We ran DFT-PBE on silver iridium fluoride (AgIrF8) in #90 and found that its volume per atom is 22 A^3/atom.

When iron chromium oxide (Fe2CrO6) in #5 is calculated with r²SCAN+U, the volume per atom is 16 A^3/atom.

We ran r²SCAN+D4 on Hg4SF2 in #34 and found that its volume per atom is 21 A^3/atom.

We ran r²SCAN+rVV10 on lithium copper hafnium sulfide (LiCu3HfS4) in #215 and found that its volume per atom is 19 A^3/atom.

When lithium iridium germanide (LiIrGe4) in #140 is calculated with DFT-r2SCAN, the volume per atom is 16 A^3/atom.

When Zr2NiAl3 in R-3m is calculated with DFT-r2SCAN, the volume per atom is 17 A^3/atom.

When MgCo2Ni2Ga3 intermetallic in #129 is calculated with DFT-r2SCAN, the volume per atom is 12 A^3/atom.

When SrFe2O4 (P21/c) is measured, the volume is 14.32 Å³/atom (diffraction). We ran r²SCAN+U on strontium iron oxide (SrFe2O4) in #182 and found that its volume per atom is 15 A^3/atom.

We ran DFT-r2SCAN on lithium tantalum nitride (LiTaN2) in #166 and found that its volume per atom is 10 A^3/atom.

When AsCl7 in R3m is calculated with r²SCAN+rVV10, the volume per atom is 46 A^3/atom.

We ran r²SCAN+rVV10 on lithium gold indium selenide (LiAuIn2Se4) in #12 and found that its volume per atom is 25 A^3/atom.

Experiment gives Y2O3 (Ia-3) a volume of 14.89 Å³/atom (diffraction). When B-type yttria is calculated with r²SCAN+rVV10, the volume per atom is 14 A^3/atom.

We ran HSEsol on NaYSiS4 in #40 and found that its volume per atom is 21 A^3/atom.

When MoCrBH in P4/mbm is calculated with DFT-r2SCAN, the volume per atom is 9 A^3/atom.

When LiBeBO3 (P-1) is measured, the volume is 8.54 Å³/atom (293 K, diffraction). We ran DFT-r2SCAN on LiBeBO3 in #4 and found that its volume per atom is 7 A^3/atom.

We ran DFT-r2SCAN on K2Na3Cd5O5F5 in Pmm2 and found that its volume per atom is 14 A^3/atom.

When strontium tantalum fluoride (SrTaF7) in #11 is calculated with DFT-r2SCAN, the volume per atom is 13 A^3/atom.

In experiments on LuB2 (P6/mmm), the volume is 11.26 Å³/atom (diffraction). We ran DFT-r2SCAN on AlB2-type lutetium diboride and found that its volume per atom is 11 A^3/atom.

When cesium monouranate (Cs2UO4) in #139 is calculated with DFT-HSE06, the volume per atom is 21 A^3/atom.

When BaSb2O4 in #15 is calculated with DFT-r2SCAN, the volume per atom is 18 A^3/atom.

In the lab, NaNbSe2 (P63/mmc) shows a volume of 20.10 Å³/atom (diffraction). We ran DFT-r2SCAN on sodium niobium selenide (NaNbSe2) in #187 and found that its volume per atom is 21 A^3/atom.

When sodium lithium nickel fluoride (NaLiNiF6) in #150 is calculated with r²SCAN+U, the volume per atom is 11 A^3/atom.

We ran DFT-r2SCAN on cesium thallium aluminum fluoride (CsTl2AlF6) in #139 and found that its volume per atom is 18 A^3/atom.

We ran DFT-PBE on ZrRhBi intermetallic in #216 and found that its volume per atom is 22 A^3/atom.